Calculated properties

triclinic C14H26N2O12Zn (P-1, no. 2); r2SCAN+rVV10; B_0: 21 GPa
Ta2Co2Ir (P4/mbm); r2SCAN; B_0: 260 GPa
Mg3CrRh4 (P4/mmm); r2SCAN; B_0: 141 GPa
orthorhombic Fe-Ni-Ga compound Fe2Ni5Ga (Fmmm, no. 69); r2SCAN; B_0: 197 GPa
monoclinic Na4GeSe4·14H2O (C2, no. 5); r2SCAN+rVV10; B_0: 23 GPa
hexagonal Zr-Al-Sn compound Zr5AlSn3 (P63/mcm, no. 193); r2SCAN; B_0: 113 GPa
tetradymite-type Bi2Te2Se (R-3m); r2SCAN+rVV10; B_0: 30 GPa [lab value: Bi2Te2Se (alloy, R-3m): bulk modulus 38.3 GPa (synchrotron powder diffraction)]
Fe2CoZnN (P4/mmm); r2SCAN; B_0: 196 GPa
tetragonal Hf-V-Ga compound HfVGa (P4/nmm, no. 129); r2SCAN; B_0: 132 GPa
CaScRh4 (F-43m); r2SCAN; B_0: 162 GPa
cubic Sc-Co-Ir compound Sc2CoIr (Fm-3m, no. 225); r2SCAN; B_0: 139 GPa
tetragonal Co-Al compound CoAl5 (I4/mcm, no. 140); r2SCAN; B_0: 110 GPa